Within HSE06@PBE, 3R-MoSe2 (space group R3m) (-3% biaxial strain in the (0001) plane) is found to have a calculated band-gap energy of 1.28 eV. When MoSe2 (3-layer polytype, R3m) is measured, the optical gap is 1.4 eV (nanostructure, 2 layers, 4 K, photoluminescence).
W2Mo2S5Se3 (space group Pm) (uniaxial strain ∥ [100]: +1.2%) was studied in HSE06@PBE, where its calculated band-gap energy equals 1.23 eV.
Y2Sc3N5 (space group R-3m) was studied in DFT-PBEsol, where its calculated band-gap energy equals 0.00 eV.
Within DFT-r2SCAN, Ta3Ru5B2 (space group P4/mbm) (uniaxial strain ∥ [110]: -2.4%) is found to have a calculated band-gap energy of 0.00 eV.
Cu2BiSb (space group P-6m2) was studied in PBEsol+D3(BJ), where its calculated band-gap energy equals 0.00 eV.
SiGe (space group P-6m2) (-0.8% biaxial strain in the (0001) plane) was studied in GW (G0W0@PBE), where its calculated band-gap energy equals 0.81 eV. In the lab, Si0.5Ge0.5 (alloy, amorphous) shows an optical gap of 1.43 eV (film, hydrogenated a-Si,Ge:H, about 50 at.% Ge, magnetron sputtered, Tauc plot).
Within DFT-PBE, Cd4HfSnO8 (space group P2/m) is found to have a calculated band-gap energy of 0.86 eV.
Within HSE06@PBE, Sr2HfZrO6 (space group Pmna) is found to have a calculated band-gap energy of 5.55 eV.
Within DFT-PBE, Ga7AlBi8 (space group P-4m2) is found to have a calculated band-gap energy of 0.00 eV.
Within DFT-HSE06, SnSiO4 (space group Cmmm) (-1.5% biaxial strain in the (001) plane, other dimensions held) is found to have a calculated band-gap energy of 4.45 eV.
In4GaAlN6 (space group P3m1) (uniaxial strain ∥ [11-20]: -1%) was studied in HSE06@PBE, where its calculated band-gap energy equals 1.32 eV.
Within DFT-HSE06, hexagonal YAlO3 (under 4 GPa) is found to have a calculated band-gap energy of 5.50 eV.
Within DFT-PBE, Pb4MnS2Te3 (space group C2/m) (+2% (001) biaxial strain) is found to have a calculated band-gap energy of 0.23 eV.
CaSb2O6 (space group P-31m) (at the lattice parameters of PbSb2O6) was studied in HSE06@PBE, where its calculated band-gap energy equals 4.11 eV. Measurements on unstrained CaSb2O6 (layered structure, P-31m) find a band gap of 3.6 eV.
cubic perovskite CsCdF3 (space group Pm-3m) was studied in LDA (VWN), where its calculated band-gap energy equals 3.08 eV.
V2O5 (space group R-3m) was studied in r²SCAN+SOC (remark: doubtful: it relaxed to a cell whose proportions differ from the given one's by over 8%), where its calculated band-gap energy equals 2.30 eV. Measurements on V2O5 (layered bulk V2O5, Pmmn) find an optical gap of 2.35 eV (optical measurement from earlier literature).
Within DFT-r2SCAN, HfTiVN3 (space group P3m1) (at 16 GPa) is found to have a calculated band-gap energy of 0.00 eV.
Within DFT-PBE, InAuAl2P4 (space group Pmm2) is found to have a calculated band-gap energy of 0.00 eV.
Nb3N2 (space group R-3m) (+2% biaxial strain in the (0001) plane) was studied in DFT-PBE, where its calculated band-gap energy equals 0.00 eV.
MgGeNAs (space group P3m1) was studied in DFT-HSE06, where its calculated band-gap energy equals 1.64 eV.
Within DFT-r2SCAN, AlBAs2 (space group R3m) (uniaxial strain ∥ [0001]: +3%) is found to have a calculated band-gap energy of 0.62 eV.
Within vdW-DF, ZnSiAs2 (space group P4/mmm) (remark: doubtful: it relaxed to a cell whose proportions differ from the given one's by over 8%) is found to have a calculated band-gap energy of 0.00 eV. In the lab, ZnSiAs2 (I-42d) shows a band gap of 1.74 eV (experimental pseudodirect gap quoted from Landolt-Börnstein).
Within DFT-PBE, Ni2GeSi (space group Pmn2_1) (uniaxial strain ∥ [001]: -1.2%) is found to have a calculated band-gap energy of 0.00 eV.
InGaAlN3 (space group Imm2) (+3.6% (001) biaxial strain) was studied in PBEsol+D3(BJ), where its calculated band-gap energy equals 1.16 eV.